CrB-type ScGa: theory against experiment

Volume. Calculations give 19.54 Å³/atom with revTPSS, 19.91 Å³/atom with r2SCAN+SOC, 19.38 Å³/atom with PBEsol, 18.69 Å³/atom with LDA, 20.04 Å³/atom with PET-MAD-S 1.6 (machine-learned potential), 20.2 Å³/atom with PET-OMat-S (machine-learned potential), 20.19 Å³/atom with PBE, 19.72 Å³/atom with r2SCAN+rVV10, 20.11 Å³/atom with HSE06 and 19.91 Å³/atom with r2SCAN. Measurements give 19.98 Å³/atom (diffraction).